First-principles data

We ran GGA-PBEsol on KYS2 in #164 and found that its calculated smallest valence-to-conduction band gap at the same k-point is 2.863 eV.

We ran GFN1-xTB (tight binding) on SnGe in P3m1 (at 4.5 GPa) and found that its atomic volume is 26.7 Å³/atom.

When Cs2Rb2OAt2 in #139 is calculated with HSE, the formation energy from the elements is -1.45 eV per atom.

We ran GGA-PBEsol on Ca2La4Hf2ON in #139 and found that its lowest optical phonon frequency at Γ (imaginary shown as negative) is 18.14 cm⁻¹.

When TiNb2Mo3 in P4/mmm is calculated with HSE, the average DOS within approximately ±0.2 eV of the Fermi level is 0.904 states/eV per atom.

We ran GGA-PBEsol on MgLiCuSnS4 in I-4 and found that its bulk elastic modulus is 54 GPa.

We ran GGA-PBEsol on Mg6La4CuAg in #42 and found that its lowest optical phonon frequency at Γ (imaginary shown as negative) is 11.94 cm⁻¹.

We ran PET-MAD-S 1.6 (machine-learned potential) on Cs3TlF4 in #160 and found that its atomic volume is 26.3 Å³/atom.

When C49 HfGe2 ((010) biaxial strain, ε = -3%) is calculated with r²SCAN, the average DOS within approximately ±0.2 eV of the Fermi level is 0.298 states/eV per atom, the elastic strain energy is 26.52 meV atom⁻¹ and the mean in-plane stress (negative in compression) is -8.287 GPa.

When RbTaF6 in Fm-3m is calculated with SevenNet-l3i5 (machine-learned potential), the shear modulus (VRH average) is 3.14 GPa, the Hill Young's modulus EH is 8.58 GPa, the elastic stiffness constant C11 is 28.59 GPa, the elastic stiffness constant C12 is 1.47 GPa, the elastic stiffness constant C44 is 0.39 GPa and the VRH Poisson's ratio is 0.364.

When Ca2InNi2 in #71 is calculated with LDA, the average DOS within approximately ±0.2 eV of the Fermi level is 0.708 states/eV per atom.

We ran r²SCAN on Ba2Bi3 in #71 ((001) biaxial strain, ε = +1%) and found that its lowest optical phonon frequency at Γ (imaginary shown as negative) is 41.74 cm⁻¹.

We ran r²SCAN on LiSrIrH6 in #216 and found that its calculated smallest valence-to-conduction band gap at the same k-point is 3.793 eV.

We ran GGA-PBEsol on Sr4Pt in #10 (in the Ba4Pt lattice) and found that its average nearest-neighbor distance is 2.980 Å and its average distance from the Sr site to the atoms in its nearest-neighbour shell is 2.997 Å.

We ran r2SCAN+rVV10 on Ge4SF6 in #146 (at 4.5 gigapascals) and found that its calculated energy band gap is 2.98 eV.

When Pb2Sn2TeS2Se in #8 is calculated with HSE, the calculated energy band gap is 0.57 eV.

When Be5Cu in #216 is calculated with HSE, the bulk elastic modulus is 130 GPa.

We ran BEEF-vdW on CdHgSb4S8 in C2/m and found that its calculated energy band gap is 1.08 eV.

We ran r²SCAN on Ta2WNi in #123 and found that its volumetric mass density is 16.07 g/cm^3, its average nearest-neighbor distance is 2.720 Å, its lattice parameter a is 3.216 Å, its lattice parameter c is 6.040 Å and its average Ta-site bond length (14 nearest neighbors) is 2.910 Å.

We ran HSE on Zn2GeSiN4 in #121 (-1% uniaxial strain parallel to [001]) and found that its calculated energy band gap is 3.27 eV.

When hexagonal close-packed Ni is calculated with PET-OMat-S (machine-learned potential), the atomic volume is 10.8 Å³/atom. In experiments on Ni (Fm-3m), the volume is 10.94 Å³/atom (293 K, diffraction).

We ran r2SCAN+SOC on NbAu2Ag in #123 and found that its average DOS within approximately ±0.2 eV of the Fermi level is 0.616 states/eV per atom and its mean Fermi speed is 5.271 10⁵ m/s.

When RbHgScF6 in #149 is calculated with HISS+SOC, the electron effective mass is 0.86 m0.

We ran GGA-PBEsol on RbLuO2 in #194 and found that its bulk elastic modulus is 92 GPa.